| Crystal | Symmetry | System | Theory | Remark | Result | experimental value |
|---|---|---|---|---|---|---|
| sphalerite-type AlN with Sr and Hf occupying 12.5% and 12.5% of the cation sublattice, respectively | - | 0 GPa, Al<sub>36</sub>Sr<sub>6</sub>Hf<sub>6</sub>N<sub>48</sub> quasirandom supercell, single configuration | PBEsol | not checked against measurements | lattice constant a 4.579 Å | - |
| BaTiO<sub>3</sub>/CaTiO<sub>3</sub> superlattice (perovskite structure, (111) orientation) | - | (2,2) stacking, σ = 0, R3, pseudocubic setting, a ≤ b ≤ c | LDA | not checked against measurements | lattice constant a 3.871 Å; lattice constant b 3.871 Å; lattice constant c 3.871 Å; volume per formula unit 57.99 Å³; mean bond angle at the anions that join octahedra 164.9 degrees | - |
| layered hexagonal Al<sub>0.75</sub>Sc<sub>0.25</sub>N held planar, containing substitutional oxygen on 6.25% of anion sites compensated by vacancies on 2.08% of cation sites | - | in-plane lattice fixed to that of wurtzite (0001) at -3% biaxial strain, one Al<sub>35</sub>Sc<sub>12</sub>N<sub>45</sub>O<sub>3</sub> special quasirandom structure | r²SCAN | not checked against measurements | lattice constant a 3.128 Å; lattice constant c 4.712 Å | - |
| Mo2C | Pbcn | ζ-Fe2N-type structure, axes a < c < b | PBEsol | - | lattice constant a 4.707 Å; lattice constant b 6.009 Å; lattice constant c 5.179 Å | a = 4.737, b = 6.032, c = 5.202 Å (powder XRD, on the paper's own axes) |